First-principles data

## NbNi3 (Pmmn)
DFT (LDA) results
density of states within about 0.2 eV of the Fermi level: 0.643 states/eV per atom

## intermetallic MgAg2Al (Fm-3m, cubic)
DFT-PBE results
density of states within about 0.2 eV of the Fermi level: 0.214 states/eV per atom
mean Fermi velocity: 13.02 10⁵ m/s
Drude plasma energy (mean over directions): 7.461 eV
resistivity times mean free path, ρλ (mean over directions): 11.61 10⁻¹⁶ Ω m²

## RuCrCN (P-6m2, hexagonal)
LAK results
density of states within about 0.2 eV of the Fermi level: 0.582 states/eV per atom

## hcp Co (P63/mmc)
revPBE results
density of states within about 0.2 eV of the Fermi level: 0.905 states/eV per atom
spin polarisation near the Fermi level: -66.21 %
largest spin moment on one atom: 1.729 μB
measured: ordered moment = 1.71 μB (powder, for Co)

## Heusler MnPd2Ge (Fm-3m, cubic)
DFT-PBEsol results
density of states within about 0.2 eV of the Fermi level: 0.498 states/eV per atom
mean Fermi velocity: 5.604 10⁵ m/s
spin polarisation near the Fermi level: -10.99 %
largest spin moment on one atom: 3.768 μB

## TaNb2CN2 (C2)
SCAN results
remark: doubtful: the k-mesh, or the interpolation on it, may be too coarse
density of states within about 0.2 eV of the Fermi level: 0.415 states/eV per atom

## face-centered cubic Pt
DFT-r2SCAN results
remark: doubtful
density of states within about 0.2 eV of the Fermi level: 1.772 states/eV per atom
energy relative to the hcp structure: -54.99 meV/atom

## Si5C4Ge (Imm2, orthorhombic), uniaxial strain ∥ [010]: -2%
DFT-PBEsol results
density of states within about 0.2 eV of the Fermi level: 0.089 states/eV per atom
energy relative to the unstrained cell: 4.021 meV/atom
uniaxial stress, positive in tension: -5.438 GPa